Simulation summary

r2SCAN shifted to the HSE06 gap+SOC gives Fr2Sr2BiSb [P4mm, no. 99] a static index of refraction (electronic only) of 2.62, an ion-clamped dielectric constant of 6.87, a refractive index n (λ = 589 nm) of 3.25, a long-wavelength Δn of 0.048, a birefringence Δn at 589 nm of 0.031 and a lowest photon energy with direct absorption coefficient α_dir ≥ 1 μm⁻¹ of 1.49 eV.
r2SCAN+rVV10 shifted to the HSE06 gap gives NaAgCa2Br6 [R3, no. 146] a static index of refraction (electronic only) of 1.80, an ion-clamped dielectric constant of 3.25, a refractive index n (λ = 589 nm) of 1.84, a long-wavelength Δn of 0.005, a birefringence Δn at 589 nm of 0.005 and an Abbe number V_d of 33.
In experiments on K2TaF7 (P21/c), the refractive index is 1.414 (single crystal, at 589 nm, least principal value). r2SCAN shifted to the HSE06 gap predicts that potassium fluotantalate [Pnma, no. 62] has a static index of refraction (electronic only) of 1.45, an ion-clamped dielectric constant of 2.11, a refractive index n (λ = 589 nm) of 1.46, a long-wavelength Δn of 0.012, a birefringence Δn at 589 nm of 0.013 and an Abbe number V_d of 82.
r2SCAN+rVV10 shifted to the HSE06 gap gives C26H32N2 [P-1, no. 2] a static index of refraction (electronic only) of 1.82, an ion-clamped dielectric constant of 3.30, a refractive index n (λ = 589 nm) of 1.92, a long-wavelength Δn of 0.406, a birefringence Δn at 589 nm of 0.513 and a lowest photon energy with direct absorption coefficient α_dir ≥ 1 μm⁻¹ of 2.69 eV.
r2SCAN shifted to the HSE06 gap predicts that KBeP3O9 [P212121, no. 19] has a static index of refraction (electronic only) of 1.51, an ion-clamped dielectric constant of 2.29, a refractive index n (λ = 589 nm) of 1.52, a long-wavelength Δn of 0.017, a birefringence Δn at 589 nm of 0.017 and an Abbe number V_d of 87.
r2SCAN+U shifted to the HSE06 gap predicts that Ba10MgMn6O24F2 [P1, no. 1] has a static index of refraction (electronic only) of 1.89, an ion-clamped dielectric constant of 3.58, a refractive index n (λ = 589 nm) of 1.95, a long-wavelength Δn of 0.040, a birefringence Δn at 589 nm of 0.047 and a lowest photon energy with direct absorption coefficient α_dir ≥ 1 μm⁻¹ of 3.06 eV.
r2SCAN shifted to the HSE06 gap predicts that Ba2CdB6O12 [R-3, no. 148] has a static index of refraction (electronic only) of 1.68, an ion-clamped dielectric constant of 2.81, a refractive index n (λ = 589 nm) of 1.69, a long-wavelength Δn of 0.084, a birefringence Δn at 589 nm of 0.088 and an Abbe number V_d of 67.
r2SCAN shifted to the HSE06 gap gives K3CuO3 [P-1, no. 2] a static index of refraction (electronic only) of 1.92, an ion-clamped dielectric constant of 3.70, a refractive index n (λ = 589 nm) of 2.09, a long-wavelength Δn of 0.494, a birefringence Δn at 589 nm of 0.787 and a lowest photon energy with direct absorption coefficient α_dir ≥ 1 μm⁻¹ of 2.73 eV.
r2SCAN+U+rVV10 shifted to the HSE06 gap gives MnSnVCl6 [P-31c, no. 163] a static index of refraction (electronic only) of 2.00, an ion-clamped dielectric constant of 4.00, a refractive index n (λ = 589 nm) of 2.07, a long-wavelength Δn of 0.003, a birefringence Δn at 589 nm of 0.009 and an Abbe number V_d of 18.
r2SCAN shifted to the HSE06 gap predicts that Mg7SCl12 [R-3, no. 148] has a static index of refraction (electronic only) of 1.75, an ion-clamped dielectric constant of 3.07, a refractive index n (λ = 589 nm) of 1.78, a long-wavelength Δn of 0.003, a birefringence Δn at 589 nm of 0.003 and an Abbe number V_d of 45.
r2SCAN+rVV10 shifted to the HSE06 gap predicts that Cs2P3 [Fmmm, no. 69] has a static index of refraction (electronic only) of 2.43, an ion-clamped dielectric constant of 5.93, a refractive index n (λ = 589 nm) of 3.38, a long-wavelength Δn of 0.553, a birefringence Δn at 589 nm of 1.874 and a lowest photon energy with direct absorption coefficient α_dir ≥ 1 μm⁻¹ of 1.83 eV.
r2SCAN+U+rVV10 shifted to the HSE06 gap gives FePdCl6 [C2/c] a static index of refraction (electronic only) of 2.25, an ion-clamped dielectric constant of 5.07, a refractive index n (λ = 589 nm) of 2.47, a long-wavelength Δn of 0.165, a birefringence Δn at 589 nm of 0.254 and a lowest photon energy with direct absorption coefficient α_dir ≥ 1 μm⁻¹ of 1.91 eV.
r2SCAN+rVV10 shifted to the HSE06 gap predicts that Tl4CeTe4 [C2/m] has a static index of refraction (electronic only) of 3.32, an ion-clamped dielectric constant of 11.0, a refractive index n (λ = 589 nm) of 3.87, a long-wavelength Δn of 0.049, a birefringence Δn at 589 nm of 0.304 and a lowest photon energy with direct absorption coefficient α_dir ≥ 1 μm⁻¹ of 1.34 eV.
r2SCAN shifted to the HSE06 gap gives NH4NaLi2(SO4)2 [C2] a static index of refraction (electronic only) of 1.51, an ion-clamped dielectric constant of 2.29, a refractive index n (λ = 589 nm) of 1.52, a long-wavelength Δn of 0.005, a birefringence Δn at 589 nm of 0.005 and an Abbe number V_d of 86.
r2SCAN shifted to the HSE06 gap predicts that Eu7H12Cl2 [P-6, no. 174] has a static index of refraction (electronic only) of 2.29, an ion-clamped dielectric constant of 5.24, a refractive index n (λ = 589 nm) of 2.70, a long-wavelength Δn of 0.030, a birefringence Δn at 589 nm of 0.048 and a lowest photon energy with direct absorption coefficient α_dir ≥ 1 μm⁻¹ of 2.33 eV.
r2SCAN+rVV10 shifted to the HSE06 gap gives Nd3Au3Sb4 [I-43d] (remark: 4f levels left out) a static index of refraction (electronic only) of 4.62, an ion-clamped dielectric constant of 21.4, a refractive index n (λ = 589 nm) of 4.72, a lowest photon energy with direct absorption coefficient α_dir ≥ 1 μm⁻¹ of 1.18 eV, a calculated absorption onset relative to the band gap of 0.30 eV and a lowest photon energy with direct absorption coefficient α_dir ≥ 10 μm⁻¹ of 1.57 eV.
r2SCAN+rVV10 shifted to the HSE06 gap gives BaCaSbI [R-3m, no. 166] a static index of refraction (electronic only) of 2.34, an ion-clamped dielectric constant of 5.49, a refractive index n (λ = 589 nm) of 2.62, a long-wavelength Δn of 0.035, a birefringence Δn at 589 nm of 0.100 and a lowest photon energy with direct absorption coefficient α_dir ≥ 1 μm⁻¹ of 2.58 eV.
r2SCAN+U shifted to the HSE06 gap predicts that CeMgInBr6 [P-31c, no. 163] has a static index of refraction (electronic only) of 1.81, an ion-clamped dielectric constant of 3.26, a refractive index n (λ = 589 nm) of 1.85, a long-wavelength Δn of 0.014, a birefringence Δn at 589 nm of 0.014 and an Abbe number V_d of 29.
r2SCAN shifted to the HSE06 gap predicts that Na4US5 [I4/m, no. 87] has a static index of refraction (electronic only) of 2.37, an ion-clamped dielectric constant of 5.59, a refractive index n (λ = 589 nm) of 2.85, a long-wavelength Δn of 0.009, a birefringence Δn at 589 nm of 0.320 and a lowest photon energy with direct absorption coefficient α_dir ≥ 1 μm⁻¹ of 2.18 eV.
r2SCAN+rVV10 shifted to the HSE06 gap predicts that RbLiSe [P4/nmm, no. 129] has a static index of refraction (electronic only) of 1.99, an ion-clamped dielectric constant of 3.95, a refractive index n (λ = 589 nm) of 2.07, a long-wavelength Δn of 0.006, a birefringence Δn at 589 nm of 0.008 and an Abbe number V_d of 16.
r2SCAN+rVV10 shifted to the HSE06 gap gives MgF2·2H2O [C2/m, no. 12] a static index of refraction (electronic only) of 1.42, an ion-clamped dielectric constant of 2.03, a refractive index n (λ = 589 nm) of 1.43, a long-wavelength Δn of 0.065, a birefringence Δn at 589 nm of 0.065 and an Abbe number V_d of 110.
r2SCAN+rVV10 shifted to the HSE06 gap predicts that HgIn4I2Cl2 [C2/m, no. 12] has a static index of refraction (electronic only) of 3.21, an ion-clamped dielectric constant of 10.3, a refractive index n (λ = 589 nm) of 3.38, a long-wavelength Δn of 0.832, a birefringence Δn at 589 nm of 1.105 and a lowest photon energy with direct absorption coefficient α_dir ≥ 1 μm⁻¹ of 0.92 eV.
r2SCAN shifted to the HSE06 gap predicts that Cd2Ru2O7 [Fd-3m, no. 227] has a static index of refraction (electronic only) of 3.22, an ion-clamped dielectric constant of 10.4, a refractive index n (λ = 589 nm) of 4.57, a lowest photon energy with direct absorption coefficient α_dir ≥ 1 μm⁻¹ of 1.68 eV, a calculated absorption onset relative to the band gap of 0.19 eV and a lowest photon energy with direct absorption coefficient α_dir ≥ 10 μm⁻¹ of 1.96 eV.
Experimentally, CsCl (Pm-3m) has a refractive index of 1.6418 (cubic, at 589 nm, 298 K) and an electronic permittivity of 2.6. r2SCAN+rVV10 shifted to the HSE06 gap predicts that α-caesium chloride has a static index of refraction (electronic only) of 1.69, an ion-clamped dielectric constant of 2.84, a refractive index n (λ = 589 nm) of 1.71, an Abbe number V_d of 51, a lowest photon energy with direct absorption coefficient α_dir ≥ 1 μm⁻¹ of 6.68 eV and a calculated absorption onset relative to the band gap of 0.03 eV.
r2SCAN shifted to the HSE06 gap predicts that Na2ScCrS4 [P2/m, no. 10] has a static index of refraction (electronic only) of 2.46, an ion-clamped dielectric constant of 6.05, a refractive index n (λ = 589 nm) of 2.68, a long-wavelength Δn of 0.229, a birefringence Δn at 589 nm of 0.338 and a lowest photon energy with direct absorption coefficient α_dir ≥ 1 μm⁻¹ of 2.68 eV.
r2SCAN+U shifted to the HSE06 gap predicts that Ba2V3O9 [P21] has a static index of refraction (electronic only) of 1.96, an ion-clamped dielectric constant of 3.86, a refractive index n (λ = 589 nm) of 2.01, a long-wavelength Δn of 0.061, a birefringence Δn at 589 nm of 0.068 and an Abbe number V_d of 30.
r2SCAN+rVV10 shifted to the HSE06 gap predicts that FrK4H5 [C2/m, no. 12] has a static index of refraction (electronic only) of 1.65, an ion-clamped dielectric constant of 2.73, a refractive index n (λ = 589 nm) of 1.70, a long-wavelength Δn of 0.005, a birefringence Δn at 589 nm of 0.007 and an Abbe number V_d of 16.
r2SCAN+rVV10 shifted to the HSE06 gap predicts that C16H13NO5 [P-1, no. 2] has a static index of refraction (electronic only) of 1.96, an ion-clamped dielectric constant of 3.84, a refractive index n (λ = 589 nm) of 2.27, a long-wavelength Δn of 0.623, a birefringence Δn at 589 nm of 1.202 and a lowest photon energy with direct absorption coefficient α_dir ≥ 1 μm⁻¹ of 2.36 eV.
r2SCAN shifted to the HSE06 gap+SOC gives Tl2PbBr4 [Pbam, no. 55] a static index of refraction (electronic only) of 2.23, an ion-clamped dielectric constant of 4.99, a refractive index n (λ = 589 nm) of 2.38, a long-wavelength Δn of 0.068, a birefringence Δn at 589 nm of 0.087 and an Abbe number V_d of 10.
r2SCAN+U shifted to the HSE06 gap gives CoFeF4 [P21/c] a static index of refraction (electronic only) of 1.54, an ion-clamped dielectric constant of 2.39, a refractive index n (λ = 589 nm) of 1.56, a long-wavelength Δn of 0.011, a birefringence Δn at 589 nm of 0.011 and an Abbe number V_d of 62.
r2SCAN+rVV10 shifted to the HSE06 gap gives KCaScBr6 [P-31c] a static index of refraction (electronic only) of 1.77, an ion-clamped dielectric constant of 3.13, a refractive index n (λ = 589 nm) of 1.81, a long-wavelength Δn of 0.012, a birefringence Δn at 589 nm of 0.013 and an Abbe number V_d of 27.
r2SCAN+rVV10 shifted to the HSE06 gap predicts that C13H9CdNO4 [C2/c, no. 15] has a static index of refraction (electronic only) of 1.73, an ion-clamped dielectric constant of 3.01, a refractive index n (λ = 589 nm) of 1.78, a long-wavelength Δn of 0.355, a birefringence Δn at 589 nm of 0.397 and an Abbe number V_d of 24.